DFT results

| Crystal | Space group | Case | Method | Remark | Result | expt. |
|---|---|---|---|---|---|---|
| CGeSi | P3m1 | - | rMGGAC | - | electronic DOS in a window of about ±0.2 eV centered on the Fermi energy 0.162 states/eV per atom | - |
| Mo3Ta | Immm | strained +4.5% in shear between [010] and [001] | MACE-MPA-0 (machine-learned potential) | - | E_strain 17.14 meV per atom; shear stress τ 7.337 GPa | - |
| Pt | R-3m | - | r²SCAN+D3(BJ) | - | (ρλ)_ab 3.760 10⁻¹⁶ Ω m²; ρλ product along [001] 6.234 10⁻¹⁶ Ω m² | - |
| NiTa | P4/mmm | - | DFT (PBEsol) | - | single-crystal elastic constant C13 185.8 GPa; single-crystal elastic constant C33 315.9 GPa; single-crystal elastic constant C44 115.4 GPa; orientationally averaged unscreened plasma frequency 6.726 eV; intraband plasma energy for polarisation parallel to the basal plane 6.844 eV; c-axis unscreened plasma energy 6.482 eV | - |
| B2CdGeO6 | R-3 | - | r2SCAN meta-GGA | - | ρ_calc 5.184 g/cm3; ⟨dNN⟩ 1.521 Å; lattice parameter along the a axis 4.696 Å; c-axis lattice parameter 15.23 Å; average Cd-site bond length (6 nearest neighbors) 2.319 Å | - |
| InBi2O4Br | P4/mmm | - | EV93 | - | calculated smallest direct gap 2.477 eV | - |
| TaRuAgNi | Pmmm | - | MACE-MPA-0 (machine-learned potential) | - | formation energy per atom 0.02 eV atom⁻¹ | - |
| Hf2MnRu | Fm-3m | at the lattice parameters of Ta2MnRu | r2SCAN meta-GGA | - | ⟨dNN⟩ 2.688 Å; average Hf-site bond length (8 nearest neighbors) 2.688 Å | - |
| Al7As4GaP3Sb | Pm | - | LAK | doubtful: it includes the strain energy of another functional's geometry | energy relative to the composition-weighted average of Ga8P3As4Sb and Al8P3As4Sb in their Pm forms 1.993 meV per atom | - |
| F3Mn | Pm-3m | - | r2SCAN meta-GGA | - | cell volume per atom 14.0 A^3/atom | F3Mn (C2/c): volume 12.55 Å³/atom (diffraction) |
| NaBiF4 | I41/amd | on the lattice of AgBiF4 | HSE06 hybrid DFT | - | calculated smallest direct gap 6.194 eV | - |
| CuNV | P4/nmm | at p = 12 GPa | r2SCAN meta-GGA | - | lowest optical phonon frequency at Γ (imaginary shown as negative) 98.38 cm⁻¹ | - |
| Mg2MoO8Sc2W | C2/m | -1.5% uniaxial deformation along [010] | DFT (PBEsol) | not the ground state | net magnetic moment μ 0.00 μB per atom | - |
| CCuNb2 MAX phase | - | - | r²SCAN+SOC | - | cell volume per atom 14.0 A^3/atom | - |
| Cu2RuSc3 | P4/mmm | - | r2SCAN meta-GGA | - | calculated electronic band gap 0.00 eV | - |
| GeSiTa2 | Cmmm | - | DFT (PBEsol) | without LO-TO splitting | highest-frequency Γ mode without LO–TO splitting 405 cm⁻¹ | - |
| CuC4N2H4Cl2 | C2/m | at p = 6 GPa | PBEsol+DMFT | - | maximum long-time d-shell magnetic moment in the paramagnetic phase 0.702 μB; largest instantaneous d-shell magnetic moment 0.859 μB | - |
| Ga2Ru | Fddd | +0.75% equibiaxial strain in (001) | DFT (PBEsol) | - | cell volume per atom 14.0 A^3/atom | - |
| Ba2CdH6 | Fm-3m | - | vdW-DF3-opt2 | - | lowest optical phonon frequency at Γ (imaginary shown as negative) 96.86 cm⁻¹ | - |
| AgCoSe2 | I-42d | - | MACE-MPA-0 (machine-learned potential) | - | bulk modulus 53 GPa | - |
| O | P42/mnm | at p = 1.5 GPa | HSE06+D3 | - | max. atomic spin moment ms 0.830 μB | - |
| As2MoV | P-3m1 | - | DFT (PBEsol) | - | orientationally averaged ρλ figure of merit 13.95 10⁻¹⁶ Ω m²; (ρλ)_ab 15.68 10⁻¹⁶ Ω m²; ρλ product along [001] 11.43 10⁻¹⁶ Ω m²; VRH Poisson's ratio 0.232; polycrystalline longitudinal sound velocity 6.457 km/s; S-wave velocity of the polycrystalline material 3.813 km/s | - |
| Al4SrY | F-43m | +0.5% equibiaxial strain in (110) | r²SCAN+SOC | - | cell volume per atom 21.8 A^3/atom | - |
| C2Ge3Pb3 | Cm | - | HSE06 hybrid DFT | - | formation energy per atom 0.77 eV atom⁻¹ | - |
| Be2CuInTe4 | I-42m | at the lattice parameters of Be2CuGaTe4 | r2SCAN meta-GGA | - | lowest optical phonon frequency at Γ (imaginary shown as negative) 68.42 cm⁻¹; one-third of the trace of the high-frequency dielectric tensor 8.607; isotropically averaged refractive index n(λ → ∞) 2.934 | - |
| PtGe | Imm2 | on the lattice of SnGe | r2SCAN meta-GGA | - | ⟨dNN⟩ 2.474 Å; average Pt-site bond length (4 nearest neighbors) 2.515 Å | - |
| Ti4CuAl3 | P3m1 | - | HSE06 hybrid DFT | - | electronic DOS in a window of about ±0.2 eV centered on the Fermi energy 0.560 states/eV per atom | - |
| Be2HgZnTe4 | P3m1 | - | HISS+SOC | - | CBM effective mass 0.47 m_e | - |
| BiCaMgPSr | Cmc21 | - | DFT (PBEsol) | doubtful | one-third of the trace of the high-frequency dielectric tensor 10.62; isotropically averaged refractive index n(λ → ∞) 3.260 | - |
| YTaO4 | Cmc21 | - | DFT (PBEsol) | - | Debye temperature from elastic constants 444.6 K | - |
| S2SeTe2Zn5 | R3m | - | r2SCAN meta-GGA | - | lowest optical phonon frequency at Γ (imaginary shown as negative) 34.87 cm⁻¹; lattice thermal conductivity at 300 K, averaged over x, y and z 7.879 W/(m·K); in-plane (⊥ c) lattice thermal conductivity at 300 K 9.061 W/(m·K); Tr(κL)/3 at 300 K with zero isotopic mass variance 8.143 W/(m·K) | - |
| Zn8SSe7 | P3m1 | - | HSE06 hybrid DFT | - | calculated smallest direct gap 2.501 eV | - |